Simulation summary

Crystal & Symmetry & System & Functional & Remark & Result & measured \\
\hline
Ba2ScAuS6 & Fm-3m & - & PBEsol & - & energy of formation -1.16 eV/atom & - \\
TaMo3Ir2Co2 & Fmm2 & - & PET-OMat-S (machine-learned potential) & - & volume 14.3 Å³/atom & - \\
C6H14Cl2N2O2Zn & P-1 & - & vdW-DF-cx+U & - & theoretical band gap 4.18 eV & - \\
BaMgAuSi2 & I-4m2 & - & r2SCAN & - & volume 21.9 Å³/atom & - \\
Ni2C & P42/mnm & lattice fixed to that of Ni2N & PBEsol+DMFT & - & largest lasting moment of a d shell in the paramagnet 0.000 μB; largest instantaneous moment of a d shell 1.041 μB; mass enhancement of the quasiparticles 1.198 & - \\
Mg3Pd4Al2 & P-3m1 & lattice fixed to that of Mg3Pd4Hg2 & r2SCAN & doubtful & density of states within about 0.2 eV of the Fermi level 0.354 states/eV per atom & - \\
Rb2K2MgBi2 & R-3m & - & B3LYP & - & theoretical smallest direct gap 1.279 eV & - \\
MgZn3O4 & Pmc21 & +4.5% shear deformation between [010] and [001] & HSE06 & - & theoretical band gap 3.01 eV & Mg0.25Zn0.75O (alloy, wurtzite, P63mc): band gap 3.8 eV (film, 300 K, optical absorption) \\
MgTaNi2 & P4/mmm & - & PBEsol & - & lowest optical phonon at the zone centre (negative if imaginary) 145.5 cm⁻¹ & - \\
TaSi4C5 & P3m1 & - & r2SCAN & - & volume 11.1 Å³/atom & - \\
InScN2 & P-6m2 & - & HSE06 & - & energy relative to the P-3m1 order with 50% unlike pairs 24.43 meV/atom & - \\
Li2Si3O7 & Pbcm & -1.6% uniaxial strain along [100] & PET-OMat-S (machine-learned potential) & - & volume 12.3 Å³/atom & unstrained Li2Si3O7 (Pbcm): volume 11.95 Å³/atom (298 K, diffraction) \\
Mn2Co3 & R-3m & - & r2SCAN & - & volume 12.0 Å³/atom & - \\
SO2 & P42/mbc & - & r²SCAN+D3(BJ) & - & theoretical smallest direct gap 4.897 eV & - \\
rocksalt SnTe & Fm-3m & uniaxial [111] strain of +1.5% & LDA & - & energy relative to the unstrained cell 0.826 meV/atom; uniaxial stress, positive in tension 0.565 GPa & - \\
Nb8Au & I4/mmm & +1% biaxial strain in the (001) plane & PBEsol & - & volume 17.6 Å³/atom & - \\
Pd2CuSn & P4/mmm & - & PBEsol & - & density of states within about 0.2 eV of the Fermi level 0.394 states/eV per atom; mean Fermi velocity 6.748 10⁵ m/s; shear modulus (Hill average) 53.45 GPa; Young's modulus (Hill average) 144.8 GPa; elastic constant C11 214.0 GPa; elastic constant C12 134.1 GPa & - \\
FeIr6Al & P4/mmm & spins parallel & vdW-DF-cx & - & density of states within about 0.4 eV of the Fermi level 0.978 states/eV per atom; spin polarisation near the Fermi level 14.48 %; largest spin moment on one atom 2.313 μB & - \\
Co4NiCu3 & R-3m & -0.5% equibiaxial strain in (10-10) & PBEsol & - & density of states within about 0.2 eV of the Fermi level 1.060 states/eV per atom; spin polarisation near the Fermi level -71.54 %; largest spin moment on one atom 1.604 μB; energy relative to the unstrained cell 0.638 meV/atom; mean in-plane stress, positive in tension -1.782 GPa & - \\
MoZr2TiN2 & Amm2 & - & r2SCAN & - & volume 14.1 Å³/atom & - \\
Lu3Ru2Al & P4/mmm & (001) in-plane biaxial strain of -3.6%, no out-of-plane cell relaxation & r2SCAN & - & density of states within about 0.2 eV of the Fermi level 0.483 states/eV per atom; energy relative to the unstrained cell 48.50 meV/atom; mean in-plane stress, positive in tension -11.20 GPa & - \\
La6Co2Pd & P-31m & - & HSE06 & - & volume 33.6 Å³/atom & - \\
La2TaNbO8 & C2 & - & SevenNet-l3i5 (machine-learned potential) & without LO-TO splitting & top optical phonon 773 cm-1 & - \\
GaAl4N5 & I4/m & -3% uniaxial strain along [100] & HSE06+BSE & - & refractive index at 589 nm with excitons 2.403 & - \\